Calculated properties

## 6H-Ba3ZnSb2O9
DFT-PBEsol results
V/N: 14.2 Å^3/atom
experimental value: volume = 14.29 Å³/atom (diffraction)

## 3R-ZrCl2 in R3m
MS2 results
calculated smallest direct band-gap energy E_g,dir: 1.71 eV

## xenotime terbium phosphate
B3LYP results
a-axis lattice constant: 6.987 angstrom
unit-cell edge length c: 6.090 angstrom
experimental value: a = 6.931, c = 6.061 Å (diffraction)

## platinum in Fm-3m, No. 225
revPBE results
compressional wave velocity v_p: 3.83 km s⁻¹
transverse elastic wave velocity: 1.54 km s⁻¹
characteristic Debye temperature Θ: 206 K
experimental value: longitudinal speed of sound = 3.96 km/s (polycrystal, 293 K), transverse speed of sound = 1730 m/s (293 K), Debye temperature = 230 K (fcc)

## orthorhombic palladium monogermanide
B3LYP results
V/N: 17.1 Å^3/atom
experimental value: volume = 15.75 Å³/atom (diffraction)

## Cs2TlAgBr6 in Fm-3m, No. 225, geometry from r2SCAN plus rVV10 nonlocal correlation
PBEsol-1/2 results
calculated E_gap: 0.11 eV
experimental value: band gap = 0.95 eV (double perovskite, direct, parity-forbidden transition)

## antifluorite potassium selenide
vdW-DF2 results
a-axis lattice constant: 7.795 angstrom
experimental value: a = 7.68 Å (fluorite, X-ray diffraction)

## lanthanum hexaboride in Pm-3m, No. 221
DFT-HSE06 results
second-order elastic constant C33: 497 GPa
second-order elastic constant C44: 92.1 GPa
second-order elastic constant C66: 92.1 GPa
experimental value: C44 = 90.1 GPa (single crystal, 300 K, sound velocity)

## cobalt diphosphide in P2_1/c, No. 14
optB86b-vdW results
V/N: 13.0 Å^3/atom

## B3 magnesium sulfide
HSEsol results
calculated E_gap: 4.45 eV

## cubic perovskite thallium manganese chloride
PBE+U results
calculated smallest direct band-gap energy E_g,dir: 4.18 eV

## Sc5Si3 in P6_3/mcm, No. 193
BLYP results
formation energy from the elements: -0.69 eV per atom
experimental value: formation enthalpy = -719.1 kJ/mol (solute-solvent drop calorimetry at 1473 K)

## tetragonal cadmium phosphide
HSE06+D3 results
calculated E_gap: 0.79 eV
experimental value: band gap = 0.55 eV (tetragonal, low (cryogenic) temperature)

## Ba4Ru3O10 in Cmce, No. 64
DFT-HSE06 results
remark: in its own antiferromagnetic order
magnetic moment: 0.00 μB per atom

## H-phase Ti2AlN
revPBE results
compressional wave velocity v_p: 8.48 km s⁻¹
transverse elastic wave velocity: 5.22 km s⁻¹
characteristic Debye temperature Θ: 721 K
experimental value: longitudinal speed of sound = 8.7 km/s (polycrystal, ultrasonic pulse echo), transverse speed of sound = 5100 m/s (211 MAX phase), Debye temperature = 730 K (polycrystal, from elastic constants, ultrasonic pulse echo)

## GdAl2 in Fd-3m
HSEsol results
magnetic moment: 2.46 μB per atom
experimental value: saturation moment per atom = 2.37 μB (MgCu2 type, single crystal, 4.2 K, induction magnetometry)

## L12 scandium trialuminide in Pm-3m, No. 221
LAK results
bulk modulus B_0: 98 GPa
experimental value: bulk modulus = 99 GPa (L1_2, 298 K)

## BaTm2ZnO5 in Pnma
r²SCAN+D4 results
ε_s: 17.8
experimental value: static permittivity = 16.1 (at 9.9 GHz)

## chalcopyrite copper gallium telluride
SCAN results
V/N: 26.9 Å^3/atom

## lutetium nickel borocarbide in I4/mmm, No. 139
revPBE results
bulk modulus B_0: 181 GPa

## aluminum oxychloride in Pmmn, No. 59
optB86b-vdW results
a-axis lattice constant: 3.158 angstrom
b-axis length: 3.638 angstrom
unit-cell edge length c: 7.819 angstrom
experimental value: a = 3.61, b = 3.62, c = 7.67 Å (diffraction, on the paper's own axes)

## Tl-2212 in I4/mmm, No. 139
revPBE+D3 results
magnetic moment: 0.00 μB per atom

## cubic iron germanide
RPBE results
spin moment of iron: 1.23 μ_B
experimental value: ordered moment = 1 μB (cubic B20, for Fe, quoted from earlier work)

## KOs2O6 in Fd-3m, No. 227
rev-vdW-DF2 results
formation energy from the elements: -1.31 eV per atom

## filled skutterudite CeFe4P12
revTPSS results
a-axis lattice constant: 7.711 angstrom
experimental value: a = 7.792 Å (filled skutterudite, X-ray diffraction)

## C15 Laves phase CeIr2
optB88-vdW results
magnetic moment: 0.04 μB per atom

## zinc-blende gallium arsenide in F-43m, No. 216
r²SCAN0 results
V/N: 22.4 Å^3/atom
experimental value: volume = 22.59 Å³/atom (diffraction)

## bertrandite (Be4Si2O7(OH)2)
DFT (LDA) results
second-order elastic constant C33: 231 GPa
second-order elastic constant C44: 94.2 GPa
second-order elastic constant C66: 62.6 GPa

## zinc-blende beryllium selenide in F-43m, No. 216
HSE06+D3 results
calculated smallest direct band-gap energy E_g,dir: 5.76 eV
experimental value: smallest direct gap = 5.5 eV (zincblende, direct gap at zone centre)

## 1T-zirconium disulfide in P-3m1, No. 164
revTPSS results
remark: it relaxed far from the starting structure; without LO-TO splitting
highest optical phonon frequency at Γ: 335 1/cm
experimental value: highest zone-centre phonon = 335 cm⁻¹ (Raman at room temperature)

## thulium orthoferrite in Pnma, No. 62
DFT-PBE results
remark: 4f moments left out
spin moment of iron: 3.52 μ_B

## B1 rubidium fluoride
rVV10 results
a-axis lattice constant: 5.632 angstrom
experimental value: a = 5.64 Å (cF8)